Calculated properties

| Formula | Space group | Case | Method | Computed bandgap [eV] | expt. |
|---|---|---|---|---|---|
| PdMg5 | P-62m, #189 | - | HSE03 | 0.00 | - |
| Sn2Ge4SiC | Fmm2, #42 | +1.6% uniaxial strain along [001] | GGA-PBEsol | 0.00 | - |
| ScNbO4 | C2/m, #12 | - | HSEsol | 4.73 | ScNbO4 (P2/c): optical gap = 4.8 eV (from a fit with excitons, not a Tauc plot, at room temperature, by diffuse reflectance, on a powder) |
| LaInGe | P3m1, #156 | - | revTPSS | 0.00 | - |
| Sr2Zn3Ge | Pmm2 | - | HSE | 0.00 | - |
| PtAl | C2/m, #12 | - | HSE | 0.00 | PtAl (cubic chiral B20 (FeSi type), P213): band gap = 0 eV (metallic, no gap) |
| Au2Ag | I4/mmm | on the lattice of Au2In | HSE | 0.00 | - |
| RbAgMgCl4 | I4mm, #107 | - | DD-r2SCANH | 5.90 | - |